Computed values

Calculations on chalcopyrite CdSiAs<sub>2</sub> (temperature: 600) with r2SCAN+rVV10 yield a lattice thermal conductivity in its best direction at 600 K by the Boltzmann equation in r2SCAN of 3.39 W/(m K), a mean lattice thermal conductivity with one isotope of each element at 600 K by the Boltzmann equation in r2SCAN of 3.27 W/(m K), a share of the heat-carrying phonons' scattering that is by four-phonon collisions at 600 K by the Boltzmann equation in r2SCAN of 24.8 %, a free path beyond which half of the heat is carried at 600 K by the Boltzmann equation in r2SCAN of 85.7 nm, a lattice thermal conductivity along a at 600 K by the Boltzmann equation in r2SCAN of 3.39 W/(m K) and a lattice thermal conductivity along b at 600 K by the Boltzmann equation in r2SCAN of 3.39 W/(m K). With r²SCAN, we obtain for D023 HfAl<sub>3</sub> [No. 139] a width of the hyperbolic range of photon energy of 0.00 eV, a chroma C* of 2, a lightness L* of 81, a redness a* of 1, a yellowness b* of 2 and a least plasma energy over polarisations of 3.64 eV. With HSE, we obtain for Sr2NiWO6 [I4/m] a calculated least direct gap of 4.33 eV. In experiments on it, the band gap is 3.3 eV (powder, UV-vis diffuse reflectance). Calculations on a (001)-oriented surface of tetragonal B1 S4 Sc5 [No. 87] with r²SCAN yield a work function of 3.00 eV. Calculations on zircon-type TaBO<sub>4</sub> with r2SCAN+rVV10 yield a volume of 8.8 Å³/atom. In experiments on it, the volume is 8.82 Å³/atom (diffraction). With r²SCAN, we obtain for monoclinic Al4 S2 Se3 [No. 12] a London penetration depth without defects in r2SCAN, with any correction for spin-orbit coupling of 59 nm, a coherence length without defects in r2SCAN, with any correction for spin-orbit coupling of 3301 nm, a product of λ and the phonons' mean square energy in r2SCAN, with any correction for spin-orbit coupling of 194 meV² and a logarithmic mean energy of the phonons that couple in r2SCAN, with any correction for spin-orbit coupling of 17.9 meV. With a calculation of effective masses (r2SCAN on HSE06's structure, without spin-orbit coupling), we obtain for MgTiN2 [I41/amd] a distance from the electrons' edge to the other spin's of 0.00 eV, an electrons' distance to the next band at their edge of 1.64 eV, a holes' least distance to the next band, among the states near their edge of 0.00 eV, a hole mass in the lightest direction of 0.37 mₑ, a hole mass in the heaviest direction of 0.72 mₑ and a distance from the holes' edge to the other spin's of 0.00 eV. With r²SCAN, we obtain for a (01-12)-oriented surface of alpha-AlAsO<sub>4</sub> a surface energy of 0.86 J/m2. With r2SCAN+rVV10, we obtain for a (311)-oriented surface of monoclinic Hg2 K5 Te5 [No. 12] (remark: perhaps lowered by a distortion) a surface energy of 0.22 J/m2. Calculations on hexagonal Cd1 La1 Tl1 [No. 194] with r²SCAN yield a volume of 28.3 Å³/atom. With r2SCAN, from the optical spectrum, we obtain for Zr2Se2S [C2/m] a plasma energy of the free electrons of 3.83 eV. Calculations on chalcopyrite BeSnAs<sub>2</sub> with r²SCAN yield a lattice thermal conductivity in its best direction at 300 K by the Boltzmann equation in r2SCAN of 26.68 W/(m K) and a rise in the lattice thermal conductivity in r2SCAN at 300 K with one isotope of each element of 7.0 %. With HSE, we obtain for NaCrSe2 [R-3m] a calculated least direct gap of 2.07 eV. Calculations on tetragonal La1 Pb6 Sr1 [No. 123] with r2SCAN, from the Fermi surface yield a mean plasma frequency of 5.76 eV. Calculations on rhombohedral B2 Ge1 Ni1 O6 [No. 148] with r2SCAN+U yield a density of 4.82 g/cm³ and an energy above competing phases of -12 meV/atom. Calculations on Pd5InAl2 [I4/mmm] with GGA-PBEsol yield a volume of 14.8 Å³/atom.